Computed values

1. Mg2CrWO8 in Amm2: CHGNet 0.3.0 (machine-learned potential) V/N 13.5 Å³ per atom
2. Ca3Fe2TiO8 in P2_1: PBE+U formation energy -2.86 eV per atom
3. Ce2BiO2 in I4/mmm, +3% biaxial strain in the (100) plane: PBEsol unit cell dimension c 13.15 angstrom, D_calc 8.276 g/cm3, average distance from each atom to its closest neighbor 2.537 angstrom, shortest bond length from O to its first coordination sphere 2.293 angstrom, first-shell O bond distance (max.) 2.360 angstrom, lattice strain perpendicular to the (100) planes -2.228 % [measured: unstrained Ce2BiO2 (I4/mmm): c = 13.74 Å (powder)]
4. Sn in P6/mmm: PBEsol V/N 26.8 Å³ per atom [measured: Sn (I41/amd): volume = 27.06 Å³/atom (298 K, diffraction)]
5. InGa5As6 in P31m: PBEsol a-axis length 6.997 angstrom, unit cell dimension c 6.656 angstrom, D_calc 5.372 g/cm3, average distance from each atom to its closest neighbor 2.463 angstrom
6. CuPt2FeO4 in C2/m, (010) biaxial strain, ε = +1.5%: PBE V/N 11.4 Å³ per atom
7. Cu4SnSiO8 in P2/m: PBE density of states within about 0.4 eV of the Fermi energy 0.554 states/eV per atom
8. In2GaAlN4 in P3m1, (0001)-plane biaxial strain: +1%, cell clamped out of plane: LDA calculated band gap 0.50 eV